Simulation summary

crystal; symmetry; system; experiment; functional; cell volume per atom [Å^3/atom]
orthorhombic intermetallic W3Mo4; No. 42; uniaxial [001] strain of +1.6%; -; EAM (force field); 16
ScPt5Sb; P4/mmm; at 4.5 GPa; -; HSE06; 17
tetragonal intermetallic FeCo5Zn2; No. 139; -; -; PBEsol; 11
MgMnRu4Ga2; P4/mmm; P4/mmm order with 100% unlike pairs; -; PET-OMat-S (machine-learned potential); 14
InSb4Te7; P-3m1; -; -; rev-vdW-DF2; 32
monoclinic Y2WMoSi2C; No. 8; -; -; PBEsol; 17
hexagonal manganese aluminum silicide (MnAl6Si2); No. 189; -; -; r2SCAN+rVV10; 15
cubic Hf3N4; I-43d; +1.2% uniaxial strain along [111]; unstrained Hf3N4 (I-43d): volume = 10.75 Å³/atom (diffraction); PET-OMat-S (machine-learned potential); 11
rhombohedral sodium cadmium arsenide (Na4CdAs2); No. 166; under biaxial strain of -1.2% in the (0001) plane; -; optB88-vdW; 28
tetragonal Tl2SeCl4Br2; No. 139; -; -; HSE06; 30
VSnS3Se; Pm; -; -; rev-vdW-DF2; 21
tetragonal intermetallic Ti4CoCu8Al3; No. 123; P = 12 GPa; -; PBEsol; 12
Ta3Pd2; I4/mmm; -; -; AM05; 16
rhombohedral palladium silicide (Pd3Si4); No. 166; under biaxial strain of -2.4% in the (0001) plane; -; r²SCAN; 15
CrCo3; Pm-3m; -; -; LAK; 11
orthorhombic scandium bismuth selenide (Sc5Bi4Se); No. 71; -; -; PBEsol; 25
B5AlP5As; P3m1; -; -; PET-OMAD-S (machine-learned potential); 13
trigonal intermetallic Gd2Pd6In; No. 164; uniaxial [0001] strain of +1.5%; -; HSE06; 19
orthorhombic lithium silver chloride (LiAg2Cl3); No. 69; -; -; r²SCAN; 20
tetragonal zirconium nickel silicide (ZrNi2Si2); No. 139; under biaxial strain of -1% in the (100) plane; unstrained ZrNi2Si2 (I4/mmm): volume = 13.61 Å³/atom (diffraction); HSE06; 13
rhombohedral scandium aluminum gallium nitride (Sc3Al2Ga2N7); No. 160; -; -; r²SCAN; 10
SbGaO3; Pm-3m; -; -; LDA; 11
cubic GeAs2; No. 205; -; -; r²SCAN; 21
tetragonal Hf4CO; No. 109; -; -; PBEsol; 15